| Compound | Space group | System | Theory | Remark | Result | measured |
|---|---|---|---|---|---|---|
| tetragonal ordered Mg₀.₂₅Cd₀.₅Zn₀.₂₅Se | I4̄, #82 | substitutional Li on the Zn site (Li(Zn)) | the study of a defect (r2SCAN+rVV10, against HSE06's band edges) | - | defect's formation energy in mid-gap, under the growth that favours it 0.32 eV; defect's formation energy in mid-gap on its cheapest site, under the growth that favours it 0.32 eV | - |
| orthorhombic AgNa₂Sb | Cmcm, #63 | - | r2SCAN+rVV10 | - | density-of-states mass of the electrons 0.55 mₑ; density-of-states mass of the holes 0.57 mₑ; electrons' least distance to the next band, among the states near their edge 0.01 eV; electron mass in the lightest direction 0.24 mₑ; electron mass in the heaviest direction 0.76 mₑ; distance from the electrons' edge to the other spin's 0.00 eV | - |
| (101) tetragonal NiV surface | P4/mmm, #123 | NM calculation | r2SCAN | - | surface energy 2.79 J/m2 | - |
| BaMn3O6 | C2/m | - | r2SCAN | - | density 5.76 g/cm³; energy above competing phases 49 meV/atom; cohesive energy 5.18 eV/atom; states at Fermi level 0.15 per eV per atom | - |
| monoclinic AgMoO₆P | P2₁/c, #14 | substitutional Ge on the P site (Ge(P)) | the study of a defect (r2SCAN, along one configuration coordinate) | - | width of the defect's emission band at half its height, at 300 K 0.64 eV; defect's Huang-Rhys factor 22.9 | - |
| Zn2TeSe | R3m | - | r2SCAN | - | net magnetic moment 0.00 μB/atom | - |
| rhombohedral Al₄Co₂Tc | R3̄m, #166 | - | r2SCAN | - | density 5.65 g/cm³; energy above competing phases 187 meV/atom; cohesive energy 4.64 eV/atom; states at Fermi level 0.45 per eV per atom | - |
| hexagonal Hf₅Sn₃ | P6₃/mcm, #193 | - | r2SCAN | - | volume 21.8 Å³/atom | volume 22.19 Å³/atom (diffraction) |
| LiNd5S8 | I-4 | - | HSE06 | 4f levels left out | computed least direct gap 2.69 eV; computed band gap with spin-orbit coupling 2.61 eV | - |
| TmMg7 | Cmcm | - | r2SCAN | - | volume 23.5 Å³/atom | - |
| Zn7Au(O2)8 | P-1 | - | r2SCAN | - | shear modulus 57 GPa; Young's modulus 152 GPa | - |
| cubic AcSb | Fm3̄m, #225 | - | r2SCAN+rVV10 | - | density 7.46 g/cm³; energy above competing phases -331 meV/atom; cohesive energy 4.82 eV/atom | - |
| (201̄) monoclinic Bi₃S₆Sb surface | P2₁/m, #11 | - | r2SCAN+rVV10 | - | surface energy 0.36 J/m2 | - |
| monoclinic ordered AgAlTe₁.₅S₀.₅ | C2, #5 | neutral S vacancy (V(S)), at the S-rich extreme | r2SCAN | - | formation energy 3.08 eV | - |
| rhombohedral CsO₂Tl | R3̄m, #166 | - | r2SCAN, over all directions | - | mean electron effective mass 0.35 m_e | - |
| trigonal GeV₅ | P3̄c1, #165 | - | r2SCAN | - | shear modulus 76 GPa; Young's modulus 202 GPa | - |
| monoclinic O₅SiSn₃ | Cc, #9 | - | r2SCAN | - | net magnetic moment 0.00 μB/atom | - |
| C15 Ir₂Y | - | - | r2SCAN | - | density 14.68 g/cm³; energy above competing phases -151 meV/atom; cohesive energy 7.00 eV/atom; states at Fermi level 0.52 per eV per atom | - |
| CsTbZnSe3 | Cmcm | (130) surface | r2SCAN | - | surface energy 0.31 J/m2 | - |
| monoclinic Na₂Se₃Sn | P2₁/c, #14 | - | r2SCAN | - | electronic permittivity by r2SCAN 5.13 | - |
| Hf7Pd16PtSn8 | Fm-3m | - | r2SCAN | - | volume 17.5 Å³/atom | - |
| Mg2Al2O5 | Ima2 | (301) surface | r2SCAN+rVV10 | - | surface energy 1.66 J/m2 | - |
| MgGeAs2 | I-42d | - | r2SCAN+rVV10 | - | share of the equilibrium shape on {001} 0.0 % | - |
| triclinic F₆GaTi | P1̄, #2 | - | r2SCAN+U | - | computed least direct gap 1.99 eV | - |
| cubic PbSn₃Te₄ | Pm3̄m, #221 | - | r2SCAN+rVV10 | - | volume 32.4 Å³/atom | - |
| Cu2Sb-type AlGeMn | - | - | r2SCAN | - | elongation of the equilibrium shape 1.09; flatness of the equilibrium shape 1; share of the equilibrium shape on its main form of face 50 %; mean surface energy of the equilibrium shape 1.256 J/m²; formation energy of a 5 nm particle -0.047 eV per atom; sphericity of the equilibrium shape 0.94 | - |
| cubic B₆Ni₂₁Y₂ | Fm3̄m, #225 | NM calculation | r2SCAN | - | density 8.27 g/cm³; cohesive energy 5.24 eV/atom; states at Fermi level 0.543 per eV per atom | - |
| (100) monoclinic AuSb₂ surface | C2/c, #15 | slab: large | RPBE | relaxed again to an a axis 6% longer than its try's | adsorption energy of OH by RPBE 0.21 eV; adsorption energy of CH3 by RPBE 0.61 eV; adsorption energy of OH less that of CH3 by RPBE -0.40 eV | - |
| (210) half-Heusler FeSbTi surface | - | - | r2SCAN | - | surface energy 1.64 J/m2 | - |
| Na2W2O7 | Cmc21 | (010) surface | band alignment in G0W0 (on r2SCAN's bands) | - | ionisation energy by G0W0 7.73 eV; electron affinity by G0W0 at the most stable face 3.75 eV | - |
| orthorhombic I₅Nd₃Se₂ | Pnma, #62 | - | r2SCAN+rVV10 | - | formation energy -1.82 eV/atom | - |
| (100) tetragonal Cl₅Cs₃Mn surface | I4/mcm, #140 | slab: large | the study of adsorption in HSE06 (starting from r2SCAN's structures) | - | adsorption energy of N2 by HSE06 -0.05 eV | - |